DFT-HSE06 run on PbSc2S4 in Pnma, +3% uniaxial strain along [001] finished: calculated smallest direct gap = 2.822 eV
DFT-r2SCAN run on Ni2Pd2Co3 in R3m finished: net magnetic moment = 1.1 μB per atom
DFT-PBEsol run on ZrNbCN in P4/mmm finished: lattice constant a = 3.176 Å, lattice constant c = 4.533 Å, density = 7.633 g/cm³, mean distance to the nearest neighbour = 2.246 Å, shortest distance from N to its first shell of neighbours = 2.246 Å, longest distance from N to its first shell of neighbours = 2.267 Å
DFT-PBE run on ordered Cs0.5Rb0.5Au in P4/mmm finished: lowest optical phonon at the zone centre (negative if imaginary) = 32.51 cm⁻¹
GFN1-xTB (tight binding) run on ordered Ga0.5Al0.5P in P3m1, -0.8% uniaxial strain along [0001] finished: volume = 22 Å³ per atom
MACE-MPA-0 (machine-learned potential) run on HfTiSi2 in Pmc21, -3% uniaxial strain along [010], other dimensions held finished: energy relative to the unstrained cell = 15.04 meV/atom, uniaxial stress, positive in tension = -10.32 GPa
DFT-PBE run on Al2CS in R3m, +2% uniaxial strain along [11-20], other dimensions held (remark: without LO-TO splitting) finished: highest zone-center phonon frequency = 712 cm⁻¹
r2SCAN+D4 run on CaCsH3 in Pm-3m finished: lowest optical phonon at the zone centre (negative if imaginary) = 117.5 cm⁻¹, mean electronic relative permittivity = 3.239, long-wavelength refractive index (mean over directions) = 1.800, birefringence (extraordinary less ordinary index) = 0.000
PET-OMAD-S (machine-learned potential) run on PtZrSi2 in Pmn2_1 finished: formation energy = -0.8 eV per atom
DFT-PBE run on Mo2MnB2 in P4/mbm finished: net magnetic moment = 0.0 μB per atom
SevenNet-0 (machine-learned potential) run on GaAl2P3 in P3m1 finished: shear modulus (Hill average) = 29.62 GPa, Young's modulus (Hill average) = 79.09 GPa, elastic constant C11 = 124.6 GPa, elastic constant C12 = 60.76 GPa, elastic constant C13 = 54.95 GPa, elastic constant C33 = 128.9 GPa
DFT (LDA) run on ZnGeO2 in P4/nmm (remark: doubtful: it includes the strain energy of another functional's geometry) finished: formation energy = -1.3 eV per atom
r2SCAN+rVV10 run on wurtzite GaAs finished: volume = 22 Å³ per atom [lab value: GaAs (F-43m): volume 22.59 Å³/atom (diffraction)]
DFT-PBEsol run on AlGaPSb in R3m, +1.5% biaxial strain in the (10-10) plane finished: strain normal to the (10-10) plane = -0.924 %
PET-OMAD-S+D3(BJ) (machine-learned potential) run on MoHfO5 in Pm, -1.5% uniaxial strain along [100] finished: volume = 13 Å³ per atom
GFN1-xTB (tight binding) run on SnSi2Ge3 in P3m1, -1.6% biaxial strain in the (11-20) plane finished: volume = 24 Å³ per atom
MACE-MPA-0+D3(BJ) (machine-learned potential) run on Al2YLaO6 in R32, -2.4% uniaxial strain along [0001] finished: volume = 10 Å³ per atom
DFT-r2SCAN run on PbSb2Te4, two-dimensional crystal finished: mean distance to the nearest neighbour = 3.094 Å, height between the outermost atoms = 11.21 Å, lattice constant a = 4.374 Å, mean distance from the Sb site to its 6 nearest neighbours = 3.104 Å
DFT-PBEsol run on ordered Ga0.5Al0.5Sb in P-4m2 finished: density = 4.877 g/cm³, mean distance to the nearest neighbour = 2.657 Å, lattice constant a = 4.349 Å, lattice constant c = 6.124 Å, mean distance from the Ga site to its 4 nearest neighbours = 2.654 Å
revPBE+D3 run on w-BN in P6_3mc, -1.2% biaxial strain in the (0001) plane finished: volume = 6 Å³ per atom [lab value: unstrained BN (F-43m): volume 5.91 Å³/atom (diffraction)]
DFT-r2SCAN run on SnSe in Fm-3m, on the lattice of GeSe finished: bulk modulus = 117 GPa [lab value: unstrained SnSe (alpha-SnSe, GeS type, orthorhombic Pnma): bulk modulus 31.1 GPa (synchrotron powder XRD in DAC)]
vdW-DF-cx run on LaGaGe in I41md finished: volume = 23 Å³ per atom
DFT-PBEsol run on AlYO3 in R3m finished: bulk modulus = 182 GPa [lab value: AlYO3 (GdFeO3-type perovskite, Pnma): bulk modulus 192 GPa (isothermal, from high-pressure compression)]
DFT-PBEsol run on YScBi2O6 in R3 finished: mean electron effective mass = 1.21 electron masses
r2SCAN+D3(BJ) run on Al4Te2SeS in P3m1 finished: hole mass (harmonic mean over directions) = 0.407 m_e
rev-vdW-DF2 run on CuAlSe2 in Amm2 finished: longest distance from Al to its first shell of neighbours = 2.616 Å
DFT-PBEsol run on Ho2O2S in P-3m1 finished: density = 8.248 g/cm³, mean distance to the nearest neighbour = 2.362 Å, lattice constant a = 3.750 Å, lattice constant c = 6.513 Å, mean distance from the S site to its 6 nearest neighbours = 2.837 Å [lab value: density 8.02 g/cm³ (X-ray), a = 3.781 Å (powder XRD)]
DFT-r2SCAN run on ordered Si0.125Ge0.875 in Cm finished: volume = 22 Å³ per atom
DFT-PBEsol run on Nb3Hf2N5 in P-6m2 finished: density of states within about 0.2 eV of the Fermi level = 0.348 states/eV per atom
HSE06@PBE run on α-quartz-type GaAsO4 in P3_121 finished: calculated smallest direct gap = 5.199 eV
optB88-vdW run on Rb2ScAgBr6 in Fm-3m, +3% biaxial strain in the (111) plane finished: hole mass (harmonic mean over directions) = 0.701 m_e
DFT-PBE run on MgLi2SiS4 in Pmn21 finished: volume = 21 Å³ per atom